{"formula": "WIr", "case": "(110) film, about 8 Å thick, with Pt for the outermost Ir", "xc": "HSE", "DOS within ~0.2 eV of EF [states/eV per atom]": 0.514}
{"formula": "Cd₃Zn₂Te₅(100)", "sg": "I-4m2", "case": "slab thickness = 8.9 Å", "xc": "HISS", "calculated direct gap Eg,dir [eV]": 2.595, "expt.": "Zn0.40Cd0.60Te (alloy, F-43m): band gap = 1.84 eV (film, 4.5 K, exciton photoluminescence plus binding energy)"}
{"formula": "CoMg₃Zn₅", "sg": "P-62m", "xc": "PET-OMat-S (machine-learned potential)", "stiffness matrix element C44 [GPa]": 35.11, "maximum zone-centre vibrational frequency of the computational cell [1/cm]": 247.0, "energy of mixing ΔE_mix (reference states: CoZn₈ and CoMg₈, both in space group P-62m) [meV per atom]": -96.86, "Poisson's ratio νH in the Hill approximation": 0.289, "isotropic aggregate VP [km s⁻¹]": 4.469, "polycrystalline transverse sound velocity [km s⁻¹]": 2.436}
{"formula": "Ca₂ZrSnN₄", "sg": "P2/m", "xc": "DFT-LDA", "calculated largest gap near EF [eV]": 0.924, "calculated ε(lowest unoccupied) − ε(highest occupied) [eV]": 0.924}
{"formula": "Zn₃GeTe₂F₆", "sg": "C2", "case": "neutral F interstitial (Fᵢ), supercell size: 36 atoms", "xc": "HSE", "largest atomic shift in the host crystal [Å]": 0.520}
{"formula": "Mo₅Ir₄Ni", "sg": "P4/mmm", "xc": "r²SCAN", "cell length a [Å]": 2.737, "c [Å]": 19.24, "ρ_calc [g cm⁻³]": 15.06, "average nearest-neighbor distance [Å]": 2.710, "minimum nearest-neighbour distance [Å]": 2.648}
{"formula": "La₃AuZn₂(110)", "sg": "P4/mmm", "case": "slab thickness = 10.5 Å", "xc": "rMS-RPBEl", "DOS within ~0.2 eV of EF [states/eV per atom]": 0.875}
{"formula": "HfTiS₄", "sg": "P2₁", "xc": "r²SCAN", "V/N [Å^3/atom]": 19.0}
{"formula": "Ca2Al3Se6", "sg": "C2/m", "xc": "r2SCAN+D3(BJ)-ATM", "V/N [Å^3/atom]": 22.8}
{"formula": "IrSbTe(001)", "sg": "P2₁3", "case": "slab thickness = 6.4 Å", "xc": "TASK", "conduction band minimum below the vacuum level [eV]": 4.11}
{"formula": "RuCl₂Br", "sg": "Cc", "case": "neutral Ru vacancy defect (VRu), 32 atoms per supercell, pure elements as reference", "xc": "r2SCAN+D3(BJ)", "defect formation enthalpy ΔHf [eV]": 2.18}
{"formula": "RbLiZnO₂", "sg": "I-4m2", "xc": "mBEEF", "remark": "doubtful: it includes the strain energy of another functional's geometry", "ΔEf [eV atom⁻¹]": -1.71}